compound, symmetry, system, method, result, experiment
Zr4PbCdC2, "P-6m2, hexagonal", -, r²SCAN, density 7.931 g/cm³; mean distance to the nearest neighbour 2.527 Å; lattice constant a 3.375 Å; lattice constant c 15.04 Å; mean distance from the Pb site to its 6 nearest neighbours 3.179 Å, -
Al2Ti2O7, "C2/c, monoclinic", -, r²SCAN, density 3.349 g/cm³; mean distance to the nearest neighbour 1.786 Å; lattice constant a 6.715 Å; lattice constant b 7.955 Å; lattice constant c 10.26 Å; β of the conventional cell 108.8 °, -
YRuAu, "Imma, orthorhombic", -, r²SCAN, density 11.22 g/cm³; mean distance to the nearest neighbour 2.813 Å; lattice constant a 5.206 Å; lattice constant c 7.915 Å, -
Sc3Zn2Si4, "C2/m, monoclinic", -, r²SCAN, density 4.162 g/cm³; mean distance to the nearest neighbour 2.509 Å; lattice constant a 10.30 Å; lattice constant b 3.924 Å; lattice constant c 7.974 Å; β of the conventional cell 110.6 °, -
Sr4Te3S, Pm-3m, -1% uniaxial strain along [001], PBEsol, density 4.705 g/cm³; mean distance to the nearest neighbour 3.208 Å; shortest distance from Te to its first shell of neighbours 3.208 Å; longest distance from Te to its first shell of neighbours 3.244 Å; mean transverse strain 0.112 %, -
V3Co, "Pm-3n, cubic", +2% isotropic strain within the (110) plane, r²SCAN, density 6.986 g/cm³; mean distance to the nearest neighbour 2.379 Å; shortest distance from V to its first shell of neighbours 2.310 Å; longest distance from V to its first shell of neighbours 2.889 Å; strain normal to the (110) plane -1.585 %, -
bcc Ge, -, -, r²SCAN, density 6.462 g/cm³; mean distance to the nearest neighbour 2.894 Å; lattice constant a 3.342 Å; mean distance from the Ge site to its 8 nearest neighbours 2.894 Å, "Ge (fcc, Fd-3m): density 5.32 g/cm³ (293 K)"
BAl4As4Sb, "I-4m2, tetragonal", -, r²SCAN, density 4.043 g/cm³; mean distance to the nearest neighbour 2.404 Å; lattice constant a 3.942 Å; lattice constant c 28.55 Å; mean distance from the B site to its 4 nearest neighbours 2.267 Å, -
NbVCo6, "P-6m2, hexagonal", -, PBEsol, density 9.410 g/cm³; mean distance to the nearest neighbour 2.435 Å; lattice constant a 5.017 Å; lattice constant c 4.027 Å; mean distance from the Co site to its 12 nearest neighbours 2.490 Å, -
ZrSn2S6, "P-31m, trigonal", -, r2SCAN+rVV10, density 4.113 g/cm³; mean distance to the nearest neighbour 2.572 Å; lattice constant a 6.372 Å; lattice constant c 5.982 Å; mean distance from the Zr site to its 6 nearest neighbours 2.595 Å, -
Al5Sb4As, "R-3m, rhombohedral", -, r²SCAN, density 5.168 g/cm³; mean distance to the nearest neighbour 2.788 Å; lattice constant a 3.927 Å; lattice constant c 50.29 Å; mean distance from the Sb site to its 6 nearest neighbours 2.857 Å, -
GaSeCl, "Pmmn, orthorhombic", -, HSE06+D3, density 4.489 g/cm³; mean distance to the nearest neighbour 2.446 Å; lattice constant a 3.531 Å; lattice constant b 5.308 Å; lattice constant c 7.269 Å; mean distance from the Ga site to its 6 nearest neighbours 2.523 Å, GaSeCl (phase not stated): density 3.54 g/cm³
Zr2HgAl, "Amm2, orthorhombic", -, r²SCAN, density 8.182 g/cm³; mean distance to the nearest neighbour 2.799 Å; lattice constant a 4.285 Å; lattice constant b 3.423 Å; lattice constant c 11.35 Å; shortest distance from Hg to another atom 2.684 Å, -
LiCdPS4, "I-4, tetragonal", -, HSE06, density 2.783 g/cm³; mean distance to the nearest neighbour 2.169 Å; lattice constant a 6.000 Å; lattice constant c 9.233 Å; mean distance from the Li site to its 4 nearest neighbours 2.442 Å, -
RePd5, "Cmmm, orthorhombic", -, r²SCAN, density 13.48 g/cm³; mean distance to the nearest neighbour 2.697 Å; lattice constant a 3.898 Å; lattice constant b 11.67 Å; lattice constant c 3.891 Å; mean distance from the Re site to its 12 nearest neighbours 2.720 Å, -
La3Te4, "I-43d, cubic", -, PBEsol, density 7.126 g/cm³; mean distance to the nearest neighbour 3.235 Å; lattice constant a 9.525 Å; mean distance from the La site to its 8 nearest neighbours 3.298 Å, "a = 9.626 Å (cubic Th3P4 type, 300 K, powder XRD Rietveld)"
Ag2TcF6, "P-3m1, trigonal", -, r²SCAN, density 6.172 g/cm³; mean distance to the nearest neighbour 2.078 Å; lattice constant a 5.616 Å; lattice constant c 4.212 Å; mean distance from the Ag site to its 3 nearest neighbours 2.555 Å, -
Pb3Zn2Te5, "R-3m, rhombohedral", -, r²SCAN, density 7.696 g/cm³; mean distance to the nearest neighbour 3.076 Å; lattice constant a 4.359 Å; lattice constant c 54.69 Å; mean distance from the Zn site to its 6 nearest neighbours 2.954 Å, -
Pd5Li2Sb, "I4/mmm, tetragonal", -, PBEsol, density 9.728 g/cm³; mean distance to the nearest neighbour 2.599 Å; lattice constant a 4.148 Å; lattice constant c 13.25 Å; mean distance from the Li site to its 12 nearest neighbours 2.682 Å, -
WAs, "Cmcm, orthorhombic", -, r²SCAN, density 13.55 g/cm³; mean distance to the nearest neighbour 2.574 Å; lattice constant a 3.265 Å; lattice constant b 9.012 Å; lattice constant c 12.94 Å; mean distance from the W site to its first shell of neighbours 2.613 Å, -
NaTaO3, "Cmmm, orthorhombic", -, HSE06, density 6.521 g/cm³; mean distance to the nearest neighbour 2.075 Å; lattice constant a 5.682 Å; lattice constant b 11.54 Å; lattice constant c 3.912 Å; mean distance from the Na site to its 12 nearest neighbours 2.856 Å, "NaTaO3 (perovskite type, Pnma): density 7.119 g/cm³ (X-ray cell volume)"
SrLi6Zn4, "P-6m2, hexagonal", -, r²SCAN, density 3.038 g/cm³; mean distance to the nearest neighbour 2.702 Å; lattice constant a 7.406 Å; lattice constant c 4.497 Å; mean distance from the Li site to its first shell of neighbours 2.983 Å, -
SbP3Se6, "P21/m, monoclinic", -, r2SCAN+D3(BJ), density 4.691 g/cm³; mean distance to the nearest neighbour 2.398 Å; lattice constant a 11.48 Å; lattice constant b 3.689 Å; lattice constant c 12.05 Å; β of the conventional cell 107.3 °, -
CoPtRu6Si8, "Pm, monoclinic", -, PBEsol, density 8.513 g/cm³; mean distance to the nearest neighbour 2.393 Å; lattice constant a 6.295 Å; lattice constant b 2.973 Å; lattice constant c 11.31 Å; β of the conventional cell 90.17 °, -
Zr3TaAl2C2, P-3m1, -, PBEsol, density 6.807 g/cm³; mean distance to the nearest neighbour 2.424 Å; lattice constant a 3.238 Å; lattice constant c 28.62 Å; mean distance from the Ta site to its 3 nearest neighbours 2.202 Å, -
CsNiF3, "Pm-3m, cubic", -, r²SCAN, density 5.668 g/cm³; mean distance to the nearest neighbour 2.261 Å; lattice constant a 4.176 Å; mean distance from the Cs site to its 12 nearest neighbours 2.953 Å, -
Pb2SnMgTe4, "C2/m, monoclinic", -, PBEsol, density 7.159 g/cm³; mean distance to the nearest neighbour 3.066 Å; lattice constant a 14.79 Å; lattice constant b 4.440 Å; lattice constant c 7.655 Å; β of the conventional cell 99.73 °, -
Sr2RhMnN, P4/mmm, -, PBEsol, density 5.348 g/cm³; mean distance to the nearest neighbour 2.478 Å; lattice constant a 5.345 Å; lattice constant c 3.772 Å; mean distance from the Mn site to its 8 nearest neighbours 3.271 Å, -
La6Al2NO, "Fm-3m, cubic", -2% isotropic strain within the (110) plane, r²SCAN, density 6.028 g/cm³; mean distance to the nearest neighbour 2.693 Å; shortest distance from O to its first shell of neighbours 2.495 Å; longest distance from O to its first shell of neighbours 2.545 Å; strain normal to the (110) plane 1.386 %, -
Mg2ScHg, I4/mmm, -, r²SCAN, density 5.697 g/cm³; mean distance to the nearest neighbour 2.994 Å; lattice constant a 5.059 Å; lattice constant c 13.40 Å; mean distance from the Hg site to its 8 nearest neighbours 2.984 Å, -
WIr2Ga, "P4/mmm, tetragonal", -, r²SCAN, density 18.39 g/cm³; mean distance to the nearest neighbour 2.664 Å; lattice constant a 2.834 Å; lattice constant c 7.175 Å; mean distance from the Ir site to its 14 nearest neighbours 2.859 Å, -
HgPbSeTe, "R3m, rhombohedral", -, PBEsol, density 7.080 g/cm³; mean distance to the nearest neighbour 2.814 Å; lattice constant a 4.399 Å; lattice constant c 25.79 Å; mean distance from the Pb site to its 4 nearest neighbours 3.086 Å, -